DFT results

Q: What does r2SCAN+rVV10 give for RbAuI3 (C2/m)?
A: The mass density is 5.54 g cm⁻³, the energy relative to competing phases is -10 meV atom⁻¹ and the atomisation energy per atom is 2.55 eV atom⁻¹.

As measured, LiOH (P4/nmm) has a density of 1.46 g/cm³ (tetragonal, 298 K) and a cohesive energy of 1111.1 kJ/mol, or 3.8387 eV per atom (298 K).
Task: estimate the DFT-r2SCAN result for LiOH (#129).
Answer: mass density 1.51 g cm⁻³, energy relative to competing phases -74 meV atom⁻¹ and atomisation energy per atom 3.89 eV atom⁻¹

Task: estimate the HSE06+D3 result for pyrite-type PtO₂.
Answer: net spin moment 0.00 μB per atom

Task: estimate the DFT-r2SCAN result for MnTl₄S₃ (#156).
Answer: average volume per atom 29.5 A^3/atom

Task: estimate the the Wannier-Mott model (on r2SCAN's masses and permittivity) result for InCdAsS (#160).
Answer: computed Eb of the optical-gap exciton 0.01 eV

Q: What does DFT (LDA) give for ZnBi₂O₆ (#136)?
A: The formation energy from the elements is -1.21 eV atom⁻¹.

Q: What does r2SCAN+rVV10 give for CrBaS₂ (#129)?
A: The mass density is 4.39 g cm⁻³, the energy relative to competing phases is 9 meV atom⁻¹ and the atomisation energy per atom is 4.70 eV atom⁻¹.

Experimentally, AgTlTe (Pnma) has a formation enthalpy of -62.8 kJ/mol, or -0.217 eV/atom (298 K, EMF).
Q: What does r2SCAN+rVV10 give for AgTlTe (#166)?
A: The formation energy from the elements is -0.17 eV atom⁻¹.

Task: estimate the DFT-r2SCAN result for IrLu₃La₃Ca₃ (#194).
Answer: mass density 6.01 g cm⁻³, energy relative to competing phases 113 meV atom⁻¹, atomisation energy per atom 3.97 eV atom⁻¹ and DOS at the Fermi level 0.81 per eV per atom

Q: What does DFT-HSE06 give for Nb₂AcYO₈ (#82)?
A: The computed energy gap is 5.52 eV.

Q: What does r2SCAN+rVV10 give for Ag2WSe4 (I-42m)?
A: The computed Eg^dir is 1.47 eV.

Task: estimate the DFT-r2SCAN result for CdLiF₃ (#62).
Answer: average volume per atom 12.2 A^3/atom

Experiment gives TaB (Cmcm) a band gap of 0 eV (a metal, no gap).
Q: What does DFT-PBE give for TaB (#141)?
A: The computed energy gap is 0.00 eV.

Task: estimate the DFT-r2SCAN result for AuTlCl₂ (#205).
Answer: shear modulus 3 GPa and Young's modulus (Y) 7 GPa

Q: What does r2SCAN+rVV10 give for BiAuNa₂ (#63)?
A: The average volume per atom is 25.9 A^3/atom.

Task: estimate the r2SCAN+U result for Li2V5O12 (P1).
Answer: net spin moment 0.00 μB per atom

Task: estimate the DFT-r2SCAN result for Ti₃CoBa₄O₁₁ (#107).
Answer: average volume per atom 13.7 A^3/atom

Task: estimate the DFT-r2SCAN result for CoBe₂O₃ (#36).
Answer: average volume per atom 8.2 A^3/atom

Q: What does DFT-r2SCAN give for In₃Li₂Cs₃Br₁₂ (#6)?
A: The mass density is 4.40 g cm⁻³, the energy relative to competing phases is 28 meV atom⁻¹ and the atomisation energy per atom is 2.89 eV atom⁻¹.

Measurements on Mg3SbN (Pm-3m) find a smallest direct gap of 1.3 eV (film, 295 K, optical absorption onset).
Task: estimate the GW (G0W0@r2SCAN) result for Mg₃SbN (#221) (start: r²SCAN).
Answer: computed energy gap 1.73 eV

Task: estimate the optB86b-vdW result for BHF₂ (#152).
Answer: net spin moment 0.00 μB per atom

Q: What does DFT-PBE give for CoCsI₃ (#194)?
A: The formation energy from the elements is -0.63 eV atom⁻¹.

Task: estimate the r2SCAN+D4 result for TeClF5 (Pmn21).
Answer: computed energy gap 3.90 eV

Task: estimate the DFT-r2SCAN result for B2O3 (I213).
Answer: net spin moment 0.00 μB per atom